DFT results

We ran r²SCAN on cubic CdCsCl3 and found that its calculated band gap is 2.48 eV. In the lab, CdCsCl3 (P63/mmc) shows an optical gap of 4.75 eV (optical absorption).
We ran HSE06 on SmKGeSe4 [P21, no. 4] (remark: 4f levels left out) and found that its calculated band gap is 2.64 eV. Measurements on it find a band gap of 2.2 eV.
When Al3O3N [R-3m, no. 166] is calculated with HSE06, the calculated band gap is 5.90 eV.
When MnP2O7 [Pa-3, no. 205] is calculated with r2SCAN+U, the calculated band gap is 2.10 eV.
When Lu2BaS4 [Cmcm, no. 63] (start: r²SCAN) is calculated with GW (G0W0 from r2SCAN), the calculated band gap is 2.65 eV.
We ran vdW-DF3-opt2 on BiBaO2Br [C2/m, no. 12] and found that its calculated band gap is 3.55 eV.
We ran HSE06 on Tl2PtS2 [Pbam] and found that its calculated band gap is 0.49 eV.
We ran r2SCAN+U on CoLi2BO4 [I-4, no. 82] and found that its calculated band gap is 1.99 eV.
When Mn3Br4Cl4 [C2/m] is calculated with r2SCAN+rVV10, the calculated band gap is 0.00 eV.
We ran HSE06 on BiSc2 [I4/mmm, no. 139] and found that its calculated band gap is 0.00 eV.
When RbSb [P21/c, no. 14] is calculated with HSE06, the calculated band gap is 1.20 eV. In experiments on RbSb (P212121), the band gap is 0.88 eV.
We ran HSE06 on Bi2Ag3RbCs2 [R-3m, no. 166] and found that its calculated band gap is 1.60 eV.
We ran HSE06 on CeRaO3 [Imma, no. 74] and found that its calculated band gap is 4.09 eV.
We ran HSE06 on VFeK2S4 [P4222, no. 93] and found that its calculated band gap is 1.84 eV.
When RbKMn2As2 [P4mm] is calculated with r²SCAN, the calculated band gap is 1.18 eV.
When antifluorite SnMg2 is calculated with PBE, the calculated band gap is 0.00 eV. In the lab, it shows a band gap of 0.35 eV (antifluorite, at 0 K).
We ran HSE06 on Cs2TeI4Br2 [I4/mmm, no. 139] and found that its calculated band gap is 1.85 eV.
When Y6RuI10 [P-1] is calculated with r2SCAN+rVV10, the calculated band gap is 0.29 eV.
We ran PBE on W2Zr [Fd-3m, no. 227] and found that its calculated band gap is 0.00 eV. Experiment gives it a band gap of 0 eV (a metal, no gap).
When TlAuGd [F-43m, no. 216] is calculated with r²SCAN, the calculated band gap is 0.00 eV.
We ran r2SCAN+rVV10 on Lu4O5Se [P-3m1] and found that its calculated band gap is 2.60 eV.
We ran HSE06 on Pt3Rb2S4 [Fddd, no. 70] and found that its calculated band gap is 2.63 eV.
When double perovskite WMgBa2O6 [Fm-3m, no. 225] is calculated with evGW0, the calculated band gap is 4.93 eV.
When BeNaAsO4 [Pc, no. 7] is calculated with DD-r2SCANH with spin-orbit coupling, the calculated band gap is 8.80 eV.